formula	symmetry	functional	formation energy [eV/atom]	lab value
VSnAs2	P21	r2SCAN+rVV10	-0.32	-
AgSbO3	C2/m	DFT (r2SCAN)	-1.14	-
V7Mn8Si	R-3m	DFT (r2SCAN)	-0.28	-
KAuO2	Pmna	DFT (r2SCAN)	-0.82	-
B8 FeO	-	r2SCAN+rVV10	-1.36	FeO (Fm-3m): formation enthalpy -272 kJ/mol (powder, tabulated thermochemical value)
BiSc2F3	P2/m	r2SCAN+rVV10	-3.01	-
Na2NiO2	I4/mmm	r2SCAN+U	-1.30	-
Mg2NiP2	C2/m	r2SCAN+rVV10	-0.65	-
In2Ta2O5	Cmcm	DFT (r2SCAN)	-2.29	-
hexagonal Gd2O3	P-3m1	DFT (r2SCAN)	-3.69	Gd2O3 (Ia-3): formation enthalpy -434 kcal/mol (298 K)
rock-salt ZrC	-	DFT (r2SCAN)	-1.00	formation enthalpy -184.6 kJ/mol (fcc, 298 K)
TaNb7Mn16Sn8	Fm-3m	DFT (r2SCAN)	-0.11	-